DFT results

PBE gives La3NbO7 in Cmcm a ΔHf of -3.34 eV/atom.

MACE-MPA-0 (machine-learned potential) predicts that Pb2HfNbO6 in Pmm2 has a ΔHf of -2.40 eV/atom.

PBE gives orthorhombic ZnSn₃O₄ in Amm2, orthorhombic (remark: doubtful: it includes the strain energy of another functional's geometry) a ΔHf of -1.27 eV/atom.

r²SCAN predicts that monoclinic ScInO₃ in C2/m, monoclinic (remark: doubtful: it includes the strain energy of another functional's geometry) has a ΔHf of -2.79 eV/atom.

PBEsol predicts that a two-dimensional structure of ZrNCl (-0.75% in-plane uniaxial strain perpendicular to the shortest lattice vector) has a lowest Γ-point phonon frequency excluding acoustic modes (imaginary reported as negative) of 121.2 cm-1.

PBEsol predicts that orthorhombic Hf₅W₃Si₆Ge₂ in Pmm2, orthorhombic (+2.4% uniaxial deformation along [010]) has a cell length a of 3.165 Å, a lattice parameter b of 8.299 Å, a lattice parameter c of 10.06 Å, a mass density of 11.05 g/cm^3, an average nearest-neighbor distance ⟨dNN⟩ of 2.659 Å and a minimum first-shell distance around Ge of 2.620 Å.

rev-vdW-DF2 predicts that monoclinic W₂Se₃S in Cm, monoclinic ((001)-plane biaxial strain: +2.4%, cell clamped out of plane) has an energy difference ΔE with respect to the unstrained lattice of 15.61 meV atom⁻¹ and an avg. in-plane stress (+ = tension) of 5.282 GPa.

LAK predicts that a two-dimensional structure of B₂PN (uniaxially strained by +0.8% along a shortest lattice vector) has a directionally averaged hole effective mass (harmonic mean) of 0.303 m_0.

PBEsol gives beta-CuCl (remark: doubtful) a bulk modulus of 61 GPa. Experimentally, CuCl (cubic ZnS type, F-43m) has a bulk modulus of 40 GPa (mean cation polyhedral modulus, equals crystal's by symmetry).

PBE+D3(BJ) gives AlBAs2 in Amm2 an average DOS within approximately ±0.4 eV of the Fermi level of 0.323 states/eV per atom.

PET-OMAD-S (machine-learned potential) gives monoclinic Cd₃Pd₃As₂ in Pm, monoclinic (remark: doubtful: it relaxed to a cell whose proportions differ from the given one's by over 8%; without LO-TO splitting) a highest phonon wavenumber at q = 0 (without LO–TO splitting) of 237 cm-1.

PBE predicts that BaCaTi2O6 in Amm2 has a theoretical smallest direct gap of 2.615 eV.

PET-OMat-S (machine-learned potential) predicts that monoclinic PbHgAuP₂ in Cm, monoclinic has a ΔHf of -0.02 eV/atom.

LDA predicts that tetragonal HfZrPb₂O₆ in P4/mmm, tetragonal has a volume per atom of 13.7 Å³/atom.

optB88-vdW gives awaruite (Ni₃Fe) a volume per atom of 11.0 Å³/atom. As measured, it has a volume of 11.14 Å³/atom (diffraction).

PBEsol predicts that monoclinic InSc₂Y₃N₆ in Cm, monoclinic has a cell length a of 17.14 Å, a lattice parameter b of 3.332 Å, a lattice parameter c of 5.789 Å, a mass density of 5.920 g/cm^3, an average nearest-neighbor distance ⟨dNN⟩ of 2.304 Å and a conventional unit cell angle β of 109.5 °.